{"compound": "tetragonal AlGaRh2Fe2Ti2", "space_group": "P-4m2", "method": "r2SCAN+rVV10", "volume per atom [A^3/atom]": 12.9}
{"compound": "hexagonal InZnCe", "space_group": "P63/mmc", "system": "(11-20) biaxial strain, ε = +0.75%", "method": "PBEsol", "volume per atom [A^3/atom]": 22.7}
{"compound": "TiAu4", "space_group": "C2/m", "method": "r2SCAN", "volume per atom [A^3/atom]": 17.2}
{"compound": "trigonal InBP2", "space_group": "P3m1", "method": "SOGGA11", "volume per atom [A^3/atom]": 17.9}
{"compound": "cubic CsPbBr3", "space_group": "Pm-3m", "system": "-4.5% uniaxial strain along [001]", "method": "PET-OMAD-S (machine-learned potential)", "volume per atom [A^3/atom]": 39.1, "measured": "unstrained CsPbBr3 (Pm-3m): volume = 40.45 Å³/atom (diffraction)"}
{"compound": "tetragonal PdCaBN", "space_group": "P4/nmm", "system": "(110) biaxial strain, ε = +1%", "method": "rMS-RPBEl", "volume per atom [A^3/atom]": 14.0}
{"compound": "cubic Ir2Ti", "space_group": "Fd-3m", "method": "OFR2", "volume per atom [A^3/atom]": 15.6}
{"compound": "HfCuIr2Co2Al2", "space_group": "P-4m2", "system": "+3% biaxial strain in the (001) plane", "method": "PET-OMAD-S (machine-learned potential)", "volume per atom [A^3/atom]": 13.6}
{"compound": "tetragonal SnAuCo2", "space_group": "P4/mmm", "system": "(100) biaxial strain, ε = +1%", "method": "LDA", "volume per atom [A^3/atom]": 13.8}
{"compound": "rhombohedral In2SeS", "space_group": "R3m", "method": "LDA", "volume per atom [A^3/atom]": 26.1}
{"compound": "trigonal Pb2KRbSb2", "space_group": "P3m1", "method": "r2SCAN", "volume per atom [A^3/atom]": 39.6}
{"compound": "cubic NbZrSr2O6", "space_group": "Fm-3m", "method": "r2SCAN", "volume per atom [A^3/atom]": 13.7}
{"compound": "C8H12Cl4N4O2V2", "space_group": "P-1", "system": "at 2 GPa", "method": "PET-OMat-S+D3(BJ) (machine-learned potential)", "volume per atom [A^3/atom]": 11.4, "measured": "C8H12Cl4N4O2V2 (P-1) at ambient pressure: volume = 13.76 Å³/atom (120 K, diffraction)"}
{"compound": "Mg2Ge3", "space_group": "C2/m", "method": "PET-OMat-S (machine-learned potential)", "remark": "doubtful: it relaxed to a cell whose proportions differ from the given one's by over 8%", "volume per atom [A^3/atom]": 19.6}
{"compound": "CsCl-type CsBr", "system": "(110) biaxial strain, ε = -2.4%", "method": "r2SCAN", "volume per atom [A^3/atom]": 39.2}
{"compound": "Sb2O3", "space_group": "P21/m", "method": "PET-OMat-S+D3(BJ) (machine-learned potential)", "volume per atom [A^3/atom]": 17.3, "measured": "Sb2O3 (Fd-3m): volume = 17.10 Å³/atom (diffraction)"}
{"compound": "cubic NpH2", "space_group": "Fm-3m", "system": "(001) biaxial strain, ε = +2.4%", "method": "rVV10", "remark": "not the ground state", "volume per atom [A^3/atom]": 12.6}
{"compound": "orthorhombic Al5Ni6Ge", "space_group": "Cmmm", "method": "r2SCAN+rVV10", "volume per atom [A^3/atom]": 11.7}
{"compound": "orthorhombic ZnHg2CdS4", "space_group": "Ama2", "method": "r2SCAN", "volume per atom [A^3/atom]": 24.2}
{"compound": "Hg4Mg2SeTe5", "space_group": "Cm", "method": "PET-MAD-S 1.6 (machine-learned potential)", "volume per atom [A^3/atom]": 33.8}
{"compound": "hexagonal CuK2", "space_group": "P6/mmm", "method": "PET-OMAD-S (machine-learned potential)", "volume per atom [A^3/atom]": 34.0}
{"compound": "monoclinic Fe3MnB4", "space_group": "Cm", "method": "PBEsol", "volume per atom [A^3/atom]": 7.8}
{"compound": "SrCuO2", "space_group": "Cmcm", "method": "MACE-MPA-0 (machine-learned potential)", "volume per atom [A^3/atom]": 13.9}
{"compound": "rhombohedral Cs4AsI", "space_group": "R-3m", "method": "r2SCAN", "volume per atom [A^3/atom]": 59.1}